Within MS-B86bl, fcc copper is found to have a volume of 11 Å³/atom. Experiment gives it a volume of 11.81 Å³/atom (diffraction).
orthorhombic Ti$_3$Mo$_3$Si$_4$ (space group Amm2) was studied in PET-OMAD-S (machine-learned potential), where its shear modulus (Hill average) equals 108.9 GPa, its Young's modulus (Hill average) equals 272.6 GPa, its Poisson's ratio (Hill average) equals 0.252, its longitudinal speed of sound in a polycrystal equals 7.212 km/s, its transverse speed of sound in a polycrystal equals 4.155 km/s and its elastic Debye temperature equals 565.7 K.
YCuInAl4 (space group P4/mmm) was studied in SevenNet-l3i5 (machine-learned potential), where its volume equals 19 Å³/atom.
monoclinic Sn$_5$GeSi$_3$C (space group Cm) (at a pressure of 0.5 GPa) was studied in PET-MAD-S 1.6 (machine-learned potential), where its lowest optical phonon at the zone centre (negative if imaginary) equals 51.54 cm⁻¹.
orthorhombic Zr$_2$Ru$_3$PdSi$_3$ (space group Amm2) was studied in AM05 (remark: doubtful: it includes the strain energy of another functional's geometry), where its formation energy equals -0.8 eV/atom.
Within HISS+SOC, LuScZnIn (space group I4/mmm) (+3% biaxial strain in the (110) plane) is found to have a density of states within about 0.2 eV of the Fermi level of 0.496 states/eV per atom, an energy relative to the unstrained cell of 10.07 meV/atom and a mean in-plane stress, positive in tension of 2.527 GPa.
Within PET-OMat-S (machine-learned potential), monoclinic GeSi$_4$C$_5$ (space group Cm) is found to have a formation energy of 0.6 eV/atom.
tetragonal MoNbAl$_2$ (space group P4/mmm) was studied in PET-OMAD-S (machine-learned potential) (remark: doubtful: the cell is unstable against strain in DFT), where its elastic constant C11 equals 157.6 GPa, its elastic constant C12 equals 205.2 GPa, its elastic constant C13 equals 117.9 GPa, its elastic constant C33 equals 225.8 GPa and its elastic constant C44 equals 93.99 GPa.
tetragonal HfZr$_2$TiO$_8$ (space group P$\bar{4}$2m) ((100) plane strained biaxially by +1%) was studied in optPBE-vdW, where its volume equals 11 Å³/atom.
Within r²SCAN, orthorhombic PtNi$_5$ (space group Cmmm) (using the CoNi$_5$ cell parameters) is found to have a mean distance to the nearest neighbour of 2.413 Å and a mean distance from the Pt site to its 12 nearest neighbours of 2.487 Å.
Sr2HfSnO6 (space group C2/m) was studied in PBEsol, where its shear modulus (Hill average) equals 80.42 GPa, its Young's modulus (Hill average) equals 206.9 GPa, its Poisson's ratio (Hill average) equals 0.286, its longitudinal speed of sound in a polycrystal equals 6.167 km/s and its transverse speed of sound in a polycrystal equals 3.374 km/s.
Within r²SCAN, monoclinic SrCdH$_2$O$_2$F$_2$ (space group Pm) is found to have a static dielectric constant of 8.
Within PBEsol, trigonal SnGe$_4$Si (space group P3m1) is found to have a volume of 24 Å³/atom.
tetragonal calcium tungsten oxide (CaWO$_4$) (space group I4$_1$/amd) was studied in M06-SX, where its calculated smallest direct gap equals 6.589 eV.
Within HSE06, gamma-P3N5 (space group Imm2) (at 16 GPa) is found to have a calculated band gap of 4.3 eV. Experimentally, P3N5 (amorphous) has an optical gap of 5.1 eV (film, approximate value).
SnSi3 (space group R3m) was studied in LDA, where its volume equals 23 Å³/atom.
tetragonal YAu$_5$As (space group P4/mmm) (using the YPt$_5$As cell parameters) was studied in r²SCAN, where its mean distance to the nearest neighbour equals 2.656 Å and its mean distance from the Au site to its first shell of neighbours equals 2.752 Å.
Within r²SCAN+D3(BJ)-ATM, tetragonal Ti$_4$AgAl$_3$ (space group I4/mmm) (using the Sc$_4$AgAl$_3$ cell parameters) is found to have a density of states within about 0.2 eV of the Fermi level of 1.006 states/eV per atom.
Within DD-RSH-CAM+SOC, orthorhombic Ag$_2$ZnSiS$_2$Se$_2$ (space group Fmm2) is found to have a calculated smallest direct gap of 2.098 eV.
hexagonal Ti$_2$InC (space group P6$_3$/mmc) was studied in PBEsol, where its volume equals 15 Å³/atom.
Within r²SCAN+D4, orthorhombic Ga$_2$Al$_2$N$_3$Sb (space group Cmm2) (remark: doubtful: it includes the strain energy of another functional's geometry) is found to have a formation energy of -0.4 eV/atom.
Within PBEsol, monoclinic CdMgZnSSe$_2$ (space group Cc) (+0.75% [010] uniaxial strain) is found to have a volume of 24 Å³/atom.
orthorhombic V$_4$WRu (space group Cmmm) ((001) plane strained biaxially by -2%) was studied in r²SCAN, where its density of states within about 0.2 eV of the Fermi level equals 0.475 states/eV per atom, its energy relative to the unstrained cell equals 14.05 meV/atom and its mean in-plane stress, positive in tension equals -8.637 GPa.
hexagonal Fe$_3$Ni (space group P6$_3$/mmc) was studied in PBEsol+SOC (remark: not the ground state), where its magnetic moment equals 2.1 μB/atom.